{"compound": "monoclinic TaScO₄", "space_group": "Pc, #7", "system": "(010) in-plane biaxial strain of +1%", "method": "r2SCAN", "longest Sc–X distance (X = first-shell neighbor) [Å]": 2.298, "(010) out-of-plane strain [%]": -0.685}
{"compound": "rhombohedral AlInO₃", "space_group": "R3c, #161", "method": "HSE06", "calculated bandgap [eV]": 4.13}
{"compound": "hexagonal Cd₅Pt₅Sr₂", "space_group": "P6̄m2, #187", "method": "PW91", "mean density of states in a window of roughly ±0.4 eV centred on E_F [states/eV per atom]": 0.399}
{"compound": "monoclinic TiZr₂GeO₈", "space_group": "Cm, #8", "system": "biaxially strained by -3.6% in the (010) plane, cell otherwise fixed", "method": "LDA", "remark": "doubtful", "electron band mass [m₀]": 3.95}
{"compound": "lonsdaleite Si", "system": "(0001) in-plane biaxial strain of +2.4%", "measured": "unstrained Si (Fd-3m): volume 20.02 Å³/atom (298 K, diffraction)", "method": "SevenNet-0 (machine-learned potential)", "cell volume per atom [Å³/atom]": 21.2}
{"compound": "YInGa2O6", "space_group": "Cm", "system": "-2.4% uniaxial strain along [100]", "method": "PBE", "calculated lowest direct bandgap [eV]": 1.997}
{"compound": "MnPt5Ni6", "space_group": "P4/mmm", "method": "PBEsol", "remark": "doubtful", "magnetization M [μB per atom]": 0.71}
{"compound": "cubic AlLaO3", "space_group": "Pm-3m", "system": "+3% uniaxial strain along [110]", "method": "MACE-MPA-0+D3(BJ) (machine-learned potential)", "elastic strain energy [meV/atom]": 9.717, "uniaxial normal stress (compression negative) [GPa]": 9.397}
{"compound": "hexagonal Cu₂Si", "space_group": "P6₃/mmc, #194", "system": "external pressure of 6 GPa", "method": "PBE", "mean density of states in a window of roughly ±0.2 eV centred on E_F [states/eV per atom]": 0.272}
{"compound": "cubic GeSi₇", "space_group": "P4̄3m, #215", "method": "HSE06@PBE", "calculated lowest direct bandgap [eV]": 0.947}
{"compound": "orthorhombic Hf₂SrBaO₆", "space_group": "Cmmm, #65", "method": "PBE+U", "electron band mass [m₀]": 0.48}
{"compound": "tetragonal MnCo₂Fe₃", "space_group": "P4/mmm, #123", "system": "using the Fe₃Co₂Pt cell parameters", "method": "RPBE", "mean density of states in a window of roughly ±0.2 eV centred on E_F [states/eV per atom]": 0.629, "degree of spin polarisation around E_F [%]": -18.97, "maximum site-projected spin moment [μ_B]": 3.074}
{"compound": "sulvanite-type TaCu₃Se₄", "system": "under uniaxial strain of -1% in the [111] direction", "method": "PBE", "cell volume per atom [Å³/atom]": 23.3}
{"compound": "cubic Al₂BiLuO₆", "space_group": "Fm3̄m, #225", "system": "external pressure of 3 GPa", "method": "PBEsol", "cell volume per atom [Å³/atom]": 10.0}
{"compound": "trigonal Mg₃SSeTe", "space_group": "P3m1, #156", "system": "+1% [112̄0] uniaxial strain, lateral dimensions fixed", "method": "r²SCAN+rVV10", "directionally averaged hole effective mass (harmonic mean) [m₀]": 0.518}
{"compound": "α-Sr₃P₂O₈", "system": "+2% [112̄0] uniaxial strain, lateral dimensions fixed", "method": "PBE0@PBE", "calculated lowest direct bandgap [eV]": 8.255}
{"compound": "monoclinic Pt₅CoGeSi₅", "space_group": "Pm, #6", "method": "PBE", "cell volume per atom [Å³/atom]": 14.5}
{"compound": "hexagonal VBaSe₃", "system": "spin-restricted", "method": "RPBE", "remark": "doubtful: it includes the strain energy of another functional's geometry", "ΔE with respect to the FM-initialized state [meV per V atom]": 165.5}
{"compound": "orthorhombic Al₂GaAsSb₂", "space_group": "Imm2, #44", "system": "external pressure of 4.5 GPa", "method": "PBEsol", "longest Sb–X distance (X = first-shell neighbor) [Å]": 2.613, "ΔV/V_0 [%]": -6.483}
{"compound": "monoclinic Cu₃Pt", "space_group": "C2/m, #12", "system": "(100) in-plane biaxial strain of -2.25%", "method": "MEAM (force field)", "elastic strain energy [meV/atom]": 12.26, "half-trace of the in-plane stress tensor (compression negative) [GPa]": -7.292}
{"compound": "trigonal Al₂NP", "space_group": "P3m1, #156", "system": "(0001) in-plane biaxial strain of -1%", "method": "PBEsol", "elastic strain energy [meV/atom]": 2.237, "half-trace of the in-plane stress tensor (compression negative) [GPa]": -2.354}
{"compound": "beta-FeB", "system": "(001) in-plane biaxial strain of +0.8%", "measured": "unstrained FeB (Pnma): ordered moment 1.1 μB (for Fe, 4 K, magnetisation)", "method": "r2SCAN", "mean density of states in a window of roughly ±0.2 eV centred on E_F [states/eV per atom]": 0.595, "degree of spin polarisation around E_F [%]": -37.82, "maximum site-projected spin moment [μ_B]": 1.977}
{"compound": "α-NaOH", "space_group": "Cmcm, #63", "method": "PBE", "remark": "doubtful", "directionally averaged hole effective mass (harmonic mean) [m₀]": 1.483}
{"compound": "Pt2GeSi", "space_group": "Pmc21", "system": "+3% biaxial strain in the (001) plane", "method": "r2SCAN", "lattice constant a [Å]": 3.771, "unit-cell edge length b [Å]": 6.233, "lattice constant c [Å]": 5.543, "density [g cm⁻³]": 12.51, "nearest-neighbor distance averaged over all atoms [Å]": 2.436, "minimum distance from Pt to its nearest neighbors [Å]": 2.377}